DFT results

compound & space group & case & functional & result & measured \\
\hline
rhombohedral InSe & R3m & +1.5% (0001) biaxial strain & PBE+D3(BJ) & lattice parameter along the a axis 4.087 Å; unit-cell edge length c 24.51 Å; density 5.446 g cm⁻³; average nearest-neighbor distance 2.669 Å; minimum distance from Se to its nearest neighbors 2.669 Å; longest Se–neighbour distance in the first coordination sphere 2.670 Å & unstrained InSe (rhombohedral, R3m): density = 5.53 g/cm³; unstrained InSe (γ-3R, R3m): a = 4, c = 24.946 Å (single crystal) \\
HfZr3N4 & P-3m1 & P-3m1 order with 25% unlike pairs & r2SCAN meta-GGA & lattice parameter along the a axis 3.173 Å; unit-cell edge length c 21.89 Å; density 8.844 g cm⁻³; average nearest-neighbor distance 2.280 Å & - \\
CoCuAl2 & P4/mmm & -1.5% uniaxial strain along [001] & DFT (PBE) & lattice parameter along the a axis 2.902 Å; unit-cell edge length c 5.918 Å; density 5.880 g cm⁻³; average nearest-neighbor distance 2.503 Å; minimum distance from Al to its nearest neighbors 2.476 Å; longest Al–neighbour distance in the first coordination sphere 3.146 Å & - \\
trigonal Pt$_{2}$Al$_{3}$ & P$\bar{3}$m1 & P = 8 GPa & DFT (PBE) & lattice parameter along the a axis 4.172 Å; unit-cell edge length c 5.157 Å; density 10.06 g cm⁻³; average nearest-neighbor distance 2.489 Å; minimum distance from Pt to its nearest neighbors 2.473 Å; longest Pt–neighbour distance in the first coordination sphere 2.957 Å & Pt2Al3 (Ni2Al3 type, P-3m1) at ambient pressure: a = 4.207, c = 5.173 Å (powder XRD with LaB6 standard); Pt2Al3 (phase not stated) at ambient pressure: density = 9.862 g/cm³ (phase stable below 1794 K, X-ray) \\
cubic GaAs & - & - & DFT (PBEsol) & lattice parameter along the a axis 5.690 Å; density 5.214 g cm⁻³; average nearest-neighbor distance 2.464 Å; shortest interatomic distance involving Ga 2.464 Å & a = 5.64 Å (zinc-blende), density = 5.317 g/cm³ (zinc-blende, X-ray density from lattice constant) \\
cubic Pd$_{2}$CoNi & Fm$\bar{3}$m & P = 6 GPa & DFT (PBEsol) & lattice parameter along the a axis 5.844 Å; density 11.00 g cm⁻³; average nearest-neighbor distance 2.531 Å; average Pd-site bond length (8 nearest neighbors) 2.531 Å & - \\
LaMn3As3 & P63/mmc & - & DFT (PBE) & lattice parameter along the a axis 4.280 Å; unit-cell edge length c 19.55 Å & - \\
tetragonal ordered In$_{0.5}$Al$_{0.5}$Sb & I$\bar{4}$2d & +1% (001) biaxial strain & DFT (PBEsol) & lattice parameter along the a axis 6.403 Å; unit-cell edge length c 12.53 Å; density 4.985 g cm⁻³; average nearest-neighbor distance 2.718 Å; minimum distance from Al to its nearest neighbors 2.681 Å; longest Al–neighbour distance in the first coordination sphere 2.681 Å & - \\
monoclinic Zn$_{2}$Hg$_{2}$S$_{2}$TeSe & Pm & -1% (001) biaxial strain & DFT (PBE) & lattice parameter along the a axis 6.838 Å; lattice parameter b 4.181 Å; unit-cell edge length c 7.390 Å; density 6.308 g cm⁻³; average nearest-neighbor distance 2.461 Å; minimum distance from S to its nearest neighbors 2.337 Å & - \\
rhombohedral Ba$_{2}$CoB$_{6}$O$_{12}$ & R$\bar{3}$ & - & PBE+U & lattice parameter along the a axis 7.128 Å; unit-cell edge length c 17.04 Å & a = 7.072, c = 16.738 Å (diffraction structure determination) \\
BaSrMnWO6 & F-43m, #216 & 16 GPa & DFT (PBEsol) & lattice parameter along the a axis 7.641 Å; density 8.335 g cm⁻³; average nearest-neighbor distance 2.061 Å; longest O–neighbour distance in the first coordination sphere 1.923 Å; volume strain ε$_{V}$ -15.21 % & - \\
rhombohedral Ti$_{6}$NbN$_{7}$ & R$\bar{3}$m & P = 3 GPa & DFT (PBE) & lattice parameter along the a axis 3.005 Å; unit-cell edge length c 51.86 Å; density 5.875 g cm⁻³; average nearest-neighbor distance 2.121 Å; minimum distance from N to its nearest neighbors 2.104 Å; longest N–neighbour distance in the first coordination sphere 2.201 Å & - \\
moschelite (HgI) & I4/mmm & - & r2SCAN+D3(BJ) & lattice parameter along the a axis 4.939 Å; unit-cell edge length c 11.77 Å; density 7.576 g cm⁻³; average nearest-neighbor distance 2.696 Å; minimum distance from Hg to its nearest neighbors 2.626 Å; longest Hg–neighbour distance in the first coordination sphere 2.767 Å & a = 4.93 Å (tetragonal), density = 7.7 g/cm³ (tetragonal) \\
NiSi2 & Fm-3m & at 12 GPa & DFT (PBE) & lattice parameter along the a axis 5.318 Å; density 5.072 g cm⁻³; average nearest-neighbor distance 2.303 Å; minimum distance from Si to its nearest neighbors 2.303 Å; longest Si–neighbour distance in the first coordination sphere 2.303 Å; volume strain ε$_{V}$ -6.796 % & NiSi2 (Fm-3m) at ambient pressure: density = 4.83 g/cm³; NiSi2 (cubic Fm-3m) at ambient pressure: a = 5.406 Å (diffraction) \\
rhombohedral ScIn$_{2}$GaO$_{6}$ & R3 & - & DFT (PBE) & lattice parameter along the a axis 5.391 Å; unit-cell edge length c 14.37 Å; density 6.062 g cm⁻³; average nearest-neighbor distance 2.048 Å; minimum distance from O to its nearest neighbors 1.985 Å; longest O–neighbour distance in the first coordination sphere 2.299 Å & - \\
TiS2 & P-3m1 & +1.5% biaxial strain in the (0001) plane & PBE+D3(BJ) & lattice parameter along the a axis 3.407 Å; unit-cell edge length c 5.479 Å; density 3.376 g cm⁻³; average nearest-neighbor distance 2.420 Å; minimum distance from S to its nearest neighbors 2.420 Å; longest S–neighbour distance in the first coordination sphere 2.420 Å & unstrained TiS2 (CdI2 type, P-3m1): a = 3.4, c = 5.69 Å; unstrained TiS2 (P-3m1): density = 3.22 g/cm³ (approximate) \\